Computed values

Within PET-MAD-S 1.6 (machine-learned potential), Ni4GeSi (P-6m2) (at 2.5 GPa) is found to have a volume per atom of 10.9 Å³ per atom.

orthorhombic SnZnO2 (Imma) was studied in PBE+D3(BJ), where its volume per atom equals 16.8 Å³ per atom.

tetragonal ordered Na0.4Li0.6F (I4/mmm) ((001) biaxial strain, ε = -3%) was studied in PET-MAD-S 1.6 (machine-learned potential), where its volume per atom equals 9.5 Å³ per atom.

WMoO6 (Fm-3m) was studied in PET-OMAD-S (machine-learned potential), where its volume per atom equals 13.7 Å³ per atom.

Within PBE, Ba2ScTaO6 (Amm2) is found to have a volume per atom of 14.5 Å³ per atom.

Within RPBE, hexagonal HfTaC2 (P-6m2) is found to have a volume per atom of 12.0 Å³ per atom.

Within CHGNet 0.3.0 (machine-learned potential), Nb (Im-3m) is found to have a volume per atom of 18.5 Å³ per atom. Experiment gives it a volume of 17.98 Å³/atom (diffraction).

Within PBEsol, Cd2Mg6S5Se3 (P3m1) (+1.5% biaxial strain in the (0001) plane) is found to have a volume per atom of 24.8 Å³ per atom.

Within Tersoff (force field), cubic ordered Si0.125Ge0.875 (P-43m) ((001) biaxial strain, ε = -1.5%) is found to have a volume per atom of 21.8 Å³ per atom.

hexagonal ReMoW2S8 (P-6m2) ((0001) biaxial strain, ε = +1%) was studied in PBE+D3(BJ), where its volume per atom equals 17.5 Å³ per atom.

hexagonal Na6PBi (P-6m2) was studied in r2SCAN, where its volume per atom equals 26.8 Å³ per atom.

Within PBEsol, orthorhombic CuCoSi2 (Pmc2_1) is found to have a volume per atom of 12.2 Å³ per atom.

InCoF4 (P-43m) was studied in PBEsol, where its volume per atom equals 16.9 Å³ per atom.

Within PBE, cubic Ru2CrSi (Fm-3m) (remark: not the ground state) is found to have a volume per atom of 12.9 Å³ per atom.

Within vdW-DF-cx, B2 FeV is found to have a volume per atom of 11.5 Å³ per atom. Measurements on it find a volume of 12.32 Å³/atom (diffraction).

monoclinic ordered Sn0.125Si0.375Ge0.5 (Cm) was studied in LDA, where its volume per atom equals 22.1 Å³ per atom.

Within PBE, tetragonal Al2CuNi (P4/mmm) ((100) biaxial strain, ε = -1%) is found to have a volume per atom of 12.6 Å³ per atom.

Sn3Ge3Si6N16 (P1) (-0.75% biaxial strain in the (010) plane) was studied in PBEsol, where its volume per atom equals 12.3 Å³ per atom.

Within PET-MAD-S 1.6 (machine-learned potential), monoclinic YInSc2N4 (P2/m) is found to have a volume per atom of 12.5 Å³ per atom.

rhombohedral BiNi2Y2Sb (R3m) was studied in PET-OMat-S (machine-learned potential), where its volume per atom equals 22.0 Å³ per atom.

trigonal HfSi3C4 (P3m1) was studied in PBE, where its volume per atom equals 11.8 Å³ per atom.

GaBNP (P-6m2) (-0.5% biaxial strain in the (0001) plane) was studied in PET-OMat-S+D3(BJ) (machine-learned potential), where its volume per atom equals 15.5 Å³ per atom.

trigonal Si2CGe (P3m1) was studied in vdW-DF, where its volume per atom equals 16.4 Å³ per atom.

Within PET-OMat-S (machine-learned potential), Ti2Si3C5 (R3m) (-2.4% biaxial strain in the (0001) plane) is found to have a volume per atom of 11.2 Å³ per atom.

tetragonal InAg6Si (P4/mmm) was studied in PET-OMAD-S (machine-learned potential), where its volume per atom equals 16.9 Å³ per atom.

rhombohedral HfC (hafnium monocarbide) (R3m) ((11-20) biaxial strain, ε = +2.4%) was studied in PBEsol, where its volume per atom equals 15.7 Å³ per atom.

Within PET-OMat-S (machine-learned potential), hexagonal Co3Zr3Ge2Si (P-6) is found to have a volume per atom of 15.3 Å³ per atom.

Within PBE, HfTiO4 (Pnc2) (+1.2% biaxial strain in the (001) plane) is found to have a volume per atom of 11.7 Å³ per atom.

orthorhombic ordered Si0.25Ge0.75O2 (Immm) (at 6 GPa) was studied in rigid-ion Morse (force field), where its volume per atom equals 9.0 Å³ per atom.

zinc-blende GaSb (F-43m) (-0.75% uniaxial strain along [110]) was studied in PET-MAD-S 1.6 (machine-learned potential), where its volume per atom equals 28.8 Å³ per atom.

Ruddlesden–Popper TiLaKO4 (at 7.5 GPa) was studied in PET-OMat-S (machine-learned potential), where its volume per atom equals 13.6 Å³ per atom. In experiments on TiLaKO4 (P4/nmm) at ambient pressure, the volume is 14.20 Å³/atom (298 K, diffraction).

Within r2SCAN+rVV10, TiN (titanium mononitride) is found to have a volume per atom of 9.4 Å³ per atom. Experiment gives it a volume of 9.49 Å³/atom (diffraction).